Computed values

[HSE06+D3] 2H-CrS₂, +3.6% shear strain between [11-20] and [0001]: calculated smallest direct gap = 1.422 eV, energy relative to the unstrained cell = 0.249 meV/atom, shear stress = 0.134 GPa
[DFT-r2SCAN] Ag2InAlSeS3 [P1] (remark: without LO-TO splitting): top optical phonon = 426 cm⁻¹
[DFT-r2SCAN] AcN₄PZn₂ [#121]: mean electron mass = 0.27 electron masses
[DFT (LDA)] In₃Zr [#139]: lowest optical phonon at the zone centre (negative if imaginary) = 78.22 cm⁻¹
[DFT-r2SCAN] HfP₂S₂Zr [#44], on the lattice of HfZrAs2S2 (remark: without LO-TO splitting): top optical phonon = 333 cm⁻¹
[r2SCAN+SOC] CdHg₃Se₃Te [#160]: volume = 30.6 Å³ per atom
[DFT-HSE06] Al₂Fe₃Ga [#123] (remark: doubtful: it relaxed to a cell whose proportions differ from the given one's by over 8%): density of states within about 0.2 eV of the Fermi level = 0.257 states/eV per atom, spin polarisation near the Fermi level = -27.48 %, elastic constant C11 = 93.99 GPa, elastic constant C12 = 120.4 GPa, elastic constant C13 = 77.05 GPa, elastic constant C33 = 261.0 GPa
[DFT-HSE06] Co₂GaLiSe₄ [#121]: density = 4.627 g/cm³, mean distance to the nearest neighbour = 2.439 Å, lattice constant a = 5.736 Å, lattice constant c = 11.13 Å, mean distance from the Se site to its 4 nearest neighbours = 2.460 Å
[optPBE-vdW] NO₂ [#2], at 8 GPa: volume = 10.2 Å³ per atom [expt.: NO2 (P21/c) at ambient pressure: volume 13.54 Å³/atom (228 K, diffraction)]
[optB88-vdW] Pt2SeS [Fmmm]: volume = 20.8 Å³ per atom
[r2SCAN+D3(BJ)-ATM] Cl₆CsSb [#148]: volume = 29.6 Å³ per atom
[DFT-HSE06] CoCu8 [I4/mmm]: density of states within about 0.2 eV of the Fermi level = 0.246 states/eV per atom, spin polarisation near the Fermi level = -4.85 %, largest spin moment on one atom = 2.003 μB
[r2SCAN+rVV10] NbBSe [R-3m], -0.75% uniaxial strain along [1-100]: volume = 15.1 Å³ per atom
[HLE17] Mg₈SSeTe₆ [#6], -2% uniaxial strain along [010]: calculated smallest direct gap = 3.252 eV
[DFT-PBEsol] half-Heusler HfRhSb [F-43m]: energy of formation = -0.95 eV per atom
[DFT-PBEsol] Cu₂Ni₃Y [#191] (remark: without LO-TO splitting): top optical phonon = 319 cm⁻¹
[DFT-PBEsol] Al₃Co [#194]: bulk modulus = 136 GPa
[DFT (LDA)] AlCaGa₃ [#119]: calculated band gap = 0.00 eV
[DFT-r2SCAN] orthorhombic BaO₃Pb: energy of formation = -1.92 eV per atom
[rVV10] 2H-Te₂W, +0.8% biaxial strain in the (0001) plane: calculated smallest direct gap = 0.836 eV
[SevenNet-l3i5 (machine-learned potential)] MoRuTaW [#99]: volume = 16.1 Å³ per atom
[DFT-HSE06] CaYZn2Ga4 [Amm2], on the lattice of CaYAu2Ga4: density of states within about 0.2 eV of the Fermi level = 0.275 states/eV per atom
[DFT (LDA)] Ti4RuAlC2 [P-6m2]: energy of formation = -0.67 eV per atom
[DFT (LDA)] TaRhPb [F-43m]: hole mass (harmonic mean over directions) = 0.562 m_e, shear modulus (Hill average) = 60.64 GPa, Young's modulus (Hill average) = 163.4 GPa, elastic constant C11 = 257.0 GPa, elastic constant C12 = 139.7 GPa
[HSE12s+SOC] CaAgZnAl2 [Imm2]: calculated band gap = 0.00 eV
[DFT (LDA)] BaMg2Sb2 [I4/mmm]: volume = 28.7 Å³ per atom [expt.: BaMg2Sb2 (P-3m1): volume 31.92 Å³/atom (diffraction)]
[DFT-HSE06] NiPt₃Ta₆ [#38]: volume = 16.5 Å³ per atom
[r2SCAN+D3(BJ)] Re₃S₆Se₂Sn [#156]: energy of formation = -0.29 eV per atom
[DFT-r2SCAN] ordered Sn₀.₂₅Ge₀.₇₅ [#122] (remark: without LO-TO splitting): top optical phonon = 276 cm⁻¹
[DFT-PBEsol] Cs4KH5 [R-3m]: elastic Debye temperature = 163.3 K
[HSE12s] TaGe [I41md]: lowest optical phonon at the zone centre (negative if imaginary) = 88.91 cm⁻¹
[DFT-PBEsol] Cd₃MnTe₄ [#215] (remark: not the ground state): bulk modulus = 42 GPa